CuSeO<sub>3</sub> [No. 2]; rVV10+SOC (remark: not the ground state); magnetic moment: 0.2 μB/atom [measured: CuSeO3 (Pnma): saturation moment per atom 0.14 μB (powder, magnetometry)]
Ca<sub>3</sub>Cu<sub>2</sub>Zn<sub>2</sub>P<sub>4</sub> [No. 164], -4.5% uniaxial strain along [0001]; r2SCAN (remark: without LO-TO splitting); highest zone-center phonon: 335 cm-1
Ga<sub>2</sub>In<sub>3</sub>N<sub>5</sub> [No. 160]; r2SCAN+D3(BJ)-ATM; electron effective mass: 0.05 m_e
Cd<sub>4</sub>MgSe<sub>4</sub>Te [No. 44]; LDA; calculated smallest direct gap: 0.500 eV
TlCdInBr<sub>6</sub> [No. 149]; LDA (remark: doubtful: it relaxed to a cell whose proportions differ from the given one's by over 8%); hole mass (harmonic mean over directions): 0.910 m_e
Cs3RbH4Se4 [P1]; MACE-MPA-0 (machine-learned potential) (remark: doubtful: it relaxed to a cell whose proportions differ from the given one's by over 8%); transverse speed of sound in a polycrystal: 1.176 km/s; elastic Debye temperature: 123.3 K
Ca<sub>3</sub>Sc<sub>4</sub>O<sub>9</sub> [No. 146]; r2SCAN; density: 3.567 g/cm³; mean distance to the nearest neighbour: 2.107 Å; lattice constant a: 5.524 Å; lattice constant c: 23.47 Å; mean distance from the Ca site to its first shell of neighbours: 2.386 Å
MnPd<sub>2</sub>PtO<sub>6</sub> [No. 65], +1.5% biaxial strain in the (001) plane, other dimensions held; TASK; density of states within about 0.2 eV of the Fermi level: 0.324 states/eV per atom; spin polarisation near the Fermi level: 0.31 %; largest spin moment on one atom: 4.453 μB